formula; space group; system; functional; remark; result; experimental value
L12 Au₃Ni; Pm3̄m; -; r²SCAN; -; "crystallographic density Dx 17.08 g/cm^3; E_hull (compound itself excluded from the hull) 115 meV atom⁻¹; atomization energy per atom 3.62 eV/atom; DOS at the Fermi level 0.67 per eV per atom"; -
TlSc₃B₄O₁₂; R32; -; G0W0 with spin-orbit coupling; -; calculated VBM–CBM gap 3.49 eV; -
WTi₅Zr₃AlO₂₀; P1̄; -; r²SCAN; -; bulk modulus 188 GPa; -
Zn₄CuLaSr₃Na₂Si₅; R3m; -; r2SCAN+rVV10; -; "crystallographic density Dx 4.25 g/cm^3; E_hull (compound itself excluded from the hull) 45 meV atom⁻¹; atomization energy per atom 3.38 eV/atom; DOS at the Fermi level 0.22 per eV per atom"; -
Ti₆ON; P3̄1c; -; r²SCAN; -; "modulus of rigidity 102 GPa; Young modulus 255 GPa"; -
copper oxide (Cu₁₉O₂₀); P1̄; -; r2SCAN+U+rVV10; -; volume 10.4 Å³ per atom; -
sodium cadmium tantalum oxide (Na₃Cd₂TaO₆); C2/m; -; r2SCAN+rVV10; -; "crystallographic density Dx 6.40 g/cm^3; E_hull (compound itself excluded from the hull) 41 meV atom⁻¹; atomization energy per atom 4.72 eV/atom"; -
Mg₆Nb₅O₂₁P; Cm; -; r2SCANh; -; "crystallographic density Dx 3.78 g/cm^3; E_hull (compound itself excluded from the hull) 71 meV atom⁻¹"; -
calcium dysprosium oxide (Ca₃Dy₂O₆); C2/m; -; r²SCAN; -; "modulus of rigidity 63 GPa; Young modulus 157 GPa"; -
LaTaO4; Cmc21; -; r²SCAN; without LO-TO splitting; maximum zone-center phonon frequency (no LO-TO splitting) 828 cm-1; LaTaO4 (P21/c): highest zone-centre phonon 832 cm⁻¹ (polycrystal, 97.5% dense, infrared reflectivity fit)
CdOHCl; R3̄m; -; HSE06+D3; -; net magnetic moment μ 0.00 Bohr magnetons per atom; -
In20Sn3N24; P31m; -; r²SCAN; -; heat of formation -0.02 eV/atom; -
tantalum oxide (Ta₁₃O₃₃); P2/m; -; r²SCAN; -; volume 12.3 Å³ per atom; -
sodium hafnium molybdenum oxide (Na₂HfMoO₆); P2₁/c; -; r²SCAN; -; volume 11.8 Å³ per atom; -
InSe; Pnnm; (110) surface; r²SCAN; perhaps lowered by a distortion; γ_surf 0.39 J/m^2; -
RuHg₁₁Te₄S₈; P1; -; HSE06; -; calculated VBM–CBM gap 0.00 eV; -